Cs2MnGe3O9 in P63/m by r2SCAN -> maximum atom-resolved spin moment 2.900 Bohr magnetons
Zn3Cu2O4Cl2 in I4/mmm by LDA -> V/N 11.5 Å3/atom
ZrTiCr2Fe2 in Amm2, -2% biaxial strain in the (010) plane by PBE -> unit-cell edge length a 7.980 angstrom, cell parameter along the b axis 4.997 angstrom, unit-cell edge length c 8.126 angstrom, ρ 7.271 g/cc, average distance from each atom to its closest neighbor 2.479 angstrom, shortest Cr nearest-neighbour distance 2.309 angstrom
Sc2AlIn3N6 in P2/m by r2SCAN -> V/N 11.6 Å3/atom
ordered Mg0.25Zn0.75S in R3m by LDA -> computed E_gap 2.12 eV [lab value: Mg0.25Zn0.75S (alloy, P63mc): band gap = 3.95 eV (film, 300 K, optical transmission)]
ordered IrNiSi0.5Ge1.5 in Pm by PBEsol -> shortest Ge nearest-neighbour distance 2.362 angstrom, longest Ge bond length in the first coordination shell 2.830 angstrom
V2H in I41/amd, +2% biaxial strain in the (100) plane, other dimensions held by PBE -> average distance from each atom to its closest neighbor 1.835 angstrom, shortest H nearest-neighbour distance 1.834 angstrom, longest H bond length in the first coordination shell 1.835 angstrom
BiInSTe2, nanosheet by rSCAN (remark: doubtful) -> electron affinity χ 4.99 eV
rhombohedral antimony, 1.5 GPa by MS2 -> V/N 28.5 Å3/atom [lab value: Sb (R-3m) at ambient pressure: volume = 30.21 Å³/atom (299 K, diffraction)]
YScInN3 in Imm2 by r2SCAN -> electron effective mass m* 0.42 m_e
ordered Hf0.5Zr0.5NbO4 in P2/m, uniaxial ε_[010] = +3%, ε⊥ = 0 by PBE (remark: doubtful: the average over energy may be far from the value at the Fermi level itself, and can even change the other way) -> near-Fermi-level density of states (DOS, window half-width ≈ 0.4 eV) 0.642 states/eV per atom
SSeSn in P3m1, P3m1-type order, 10% pairs of dissimilar atoms by r2SCAN (remark: doubtful: it includes the strain energy of another functional's geometry) -> ΔHf -0.45 eV atom⁻¹